DFT results

When Co3Pt3Fe2 [P-4m2] is calculated with GGA-PBE, the volume is 13.1 Å³ per atom.
When layered perovskite MoSr2O4 [I4/mmm] (uniaxial [110] strain of +2.4%, laterally clamped) is calculated with WC, the calculated band gap is 0.00 eV. In the lab, unstrained MoSr2O4 (I4/mmm) shows a band gap of 0 eV (a metal, no gap).
When Ga2NAs [R3m] (ε_[1-100] = +1.5%, uniaxial) is calculated with MACE-MPA-0 (machine-learned potential), the energy relative to the unstrained cell is 0.878 meV/atom and the uniaxial stress, positive in tension is 1.087 GPa.
When MoZrN2 [P-6m2] is calculated with GGA-PBEsol, the lattice constant a is 2.976 Å, the lattice constant c is 5.571 Å, the density is 8.362 g/cm³, the mean distance to the nearest neighbour is 2.176 Å, the shortest distance from Mo to its first shell of neighbours is 2.139 Å and the longest distance from Mo to its first shell of neighbours is 2.139 Å.
When Ni3Ta [Pmmn] (ε_[001] = +0.5%, uniaxial) is calculated with GGA-PBE, the density of states within about 0.2 eV of the Fermi level is 0.629 states/eV per atom, the energy relative to the unstrained cell is 0.212 meV/atom and the uniaxial stress, positive in tension is 1.254 GPa.
We ran HSE06@PBE on Zr3HfO8 [P-4m2] and found that its calculated smallest direct gap is 6.142 eV.
We ran GGA-PBE on SnGeSe2 [R-3m] (+3.6% shear deformation between [11-20] and [1-100]) and found that its energy relative to the unstrained cell is 3.749 meV/atom and its shear stress is 1.336 GPa.
We ran r²SCAN on CoIrRuTa [Pmmm] ((100) biaxial strain, ε = -1.5%) and found that its density of states within about 0.2 eV of the Fermi level is 0.719 states/eV per atom, its mean Fermi velocity is 4.405 10⁵ m/s, its energy relative to the unstrained cell is 8.155 meV/atom and its mean in-plane stress, positive in tension is -6.478 GPa.
When CdSeO3 (cadmium selenite) [Pnma] ((010) biaxial strain, ε = +2.4%) is calculated with HSE06, the calculated band gap is 4.69 eV.
When YScO3 (yttrium scandate) [P3m1] (at 4.5 gigapascals) is calculated with B3LYP, the calculated smallest direct gap is 6.158 eV.
We ran GGA-PBE on tetragonal lead titanate (ε_[001] = +1.2%, uniaxial) and found that its lattice constant a is 3.829 Å, its lattice constant c is 4.823 Å, its density is 7.117 g/cm³, its mean distance to the nearest neighbour is 1.990 Å, its shortest distance from Ti to its first shell of neighbours is 1.742 Å and its longest distance from Ti to its first shell of neighbours is 1.742 Å. Experimentally, unstrained PbTiO3 (tetragonal perovskite, P4mm) has a = 3.904, c = 4.152 Å (300 K) and a density of 7.97 g/cm³.
When SiGe [P3m1] (+1.2% biaxial strain in the (0001) plane) is calculated with PET-OMAD-S (machine-learned potential) (remark: without LO-TO splitting), the top optical phonon is 463 cm⁻¹. Measurements on Si0.5Ge0.5 (diamond-type random alloy, Fd-3m) find a highest zone-centre phonon of 490 cm⁻¹ (film, 300 K, Raman scattering).
When a sheet of SnSSe (-0.8% biaxial strain in its plane) is calculated with GGA-PBEsol, the hole mass (harmonic mean over directions) is 0.329 m_e, the energy relative to the unstrained cell is 1.658 meV/atom and the mean in-plane stress, positive in tension is -0.725 N/m.
We ran SevenNet-l3i5 (machine-learned potential) on NbZrPb2O6 [R3m] and found that its lowest optical phonon at the zone centre (negative if imaginary) is -41.21 cm⁻¹.
We ran revTPSS on Sn4S2SeTe [Pm] and found that its mean electron mass is 0.25 electron masses.
When PdNiSi4 [R-3m] is calculated with r²SCAN, the density of states within about 0.2 eV of the Fermi level is 0.314 states/eV per atom.
We ran MACE-MPA-0 (machine-learned potential) on VCo2AlO6 [R3] (remark: without LO-TO splitting) and found that its top optical phonon is 624 cm⁻¹.
We ran LDA on ZnSiN2 (zinc silicon nitride) [P3m1] ((0001) biaxial strain, ε = +2.4%) and found that its lowest optical phonon at the zone centre (negative if imaginary) is 167.2 cm⁻¹.
We ran MACE-MPA-0 (machine-learned potential) on Al2AsSb [P3m1] (remark: without LO-TO splitting) and found that its top optical phonon is 328 cm⁻¹.
We ran PET-OMat-S (machine-learned potential) on an ultrathin sheet of GeSe (germanium selenide) (biaxial in-plane strain ε = +3%) (remark: doubtful: it relaxed to a cell whose proportions differ from the given one's by over 8%) and found that its energy relative to the unstrained cell is 10.52 meV/atom and its mean in-plane stress, positive in tension is 1.189 N/m.
We ran SevenNet-0+D3(BJ) (machine-learned potential) on Ga7InS8 [P3m1] and found that its elastic constant C44 is 8.24 GPa.
When GeSiN2O [P21] ((100) biaxial strain, ε = -1.5%) is calculated with SevenNet-0 (machine-learned potential), the energy relative to the unstrained cell is 3.811 meV/atom and the mean in-plane stress, positive in tension is -3.053 GPa.
We ran r²SCAN+rVV10 on Ga8TeSe7 [P3m1] and found that its hole mass (harmonic mean over directions) is 0.286 m_e.
When vaesite (nickel disulfide) ((001) biaxial strain, ε = -1%) is calculated with GGA-PBEsol, the density is 4.888 g/cm³, the mean distance to the nearest neighbour is 2.152 Å, the shortest distance from Ni to its first shell of neighbours is 2.295 Å, the longest distance from Ni to its first shell of neighbours is 2.348 Å and the strain normal to the (001) plane is 1.227 %. In the lab, unstrained NiS2 (pyrite, Pa-3) shows a density of 4.46 g/cm³.